Q: What does PBEsol give for Fe4HfPd [F-43m]?
A: The energy of formation is -0.24 eV per atom.

Q: What does rigid-ion Morse (force field) give for NaCl-type BaO (applied [001]–[110] shear of +1.5%)?
A: The energy relative to the unstrained cell is 0.250 meV/atom and the shear stress is 0.257 GPa.

Q: What does HSE06 give for MgCd3SSe3 [R3m] (+2% biaxial strain in the (0001) plane)?
A: The theoretical band gap is 1.83 eV.

Q: What does MGGAC give for AuH5K2 [I4mm]?
A: The theoretical band gap is 2.12 eV.

Task: estimate the r2SCAN result for Al4Pt5W [P4/mmm].
Answer: density of states within about 0.2 eV of the Fermi level 0.492 states/eV per atom

Task: estimate the PBEsol result for As2Mg3PRbZn [Pmm2] (constrained to the CsMg3ZnPAs2 lattice).
Answer: theoretical smallest direct gap 1.011 eV

Q: What does r2SCAN-L give for RuTe5 [Cmmm] (under 1.5 GPa pressure)?
A: The density of states within about 0.2 eV of the Fermi level is 0.638 states/eV per atom.

Task: estimate the PBEsol+DMFT result for CoInSn4 [P4/mmm].
Answer: largest lasting moment of a d shell in the paramagnet 0.212 μB, largest instantaneous moment of a d shell 1.390 μB and mass enhancement of the quasiparticles 1.174

Q: What does HISS give for CoN2Ti4Zn [Amm2] ((010) biaxial strain, ε_∥ = +2.4%, ε_⊥ = 0)?
A: The density of states within about 0.2 eV of the Fermi level is 0.355 states/eV per atom, the energy relative to the unstrained cell is 19.51 meV/atom and the mean in-plane stress, positive in tension is 10.49 GPa.

Q: What does PBEsol give for Ra3SrTe4 [Cmmm]?
A: The theoretical smallest direct gap is 1.648 eV.

Task: estimate the PET-OMat-S (machine-learned potential) result for Hg4MgSe2Te3 [Imm2] (remark: without LO-TO splitting).
Answer: top optical phonon 251 cm⁻¹

Q: What does GFN1-xTB (tight binding) give for Al2BGa3P6 [P3m1]?
A: The elastic constant C44 is 36.08 GPa, the Poisson's ratio (Hill average) is 0.285, the Vickers hardness (empirical estimate) is 5.904 GPa, the longitudinal speed of sound in a polycrystal is 6.457 km/s, the transverse speed of sound in a polycrystal is 3.541 km/s and the elastic Debye temperature is 430.1 K.

Q: What does MS-B86bl give for HgTe [P42/mnm]?
A: The volume is 37.4 Å³ per atom.
In the lab, HgTe (F-43m) shows a volume of 33.85 Å³/atom (diffraction).

Task: estimate the N12-SX result for AlNbO6Pb2 [Fm-3m] (constrained to the Ba2AlNbO6 lattice).
Answer: theoretical smallest direct gap 3.969 eV

Task: estimate the LDA result for K2Li2SnTe4 [Fmm2] (+2.4% biaxial strain in the (001) plane).
Answer: theoretical smallest direct gap 1.215 eV

Q: What does r2SCAN give for AsB5P3Sb [R3m] (remark: without LO-TO splitting)?
A: The top optical phonon is 809 cm⁻¹.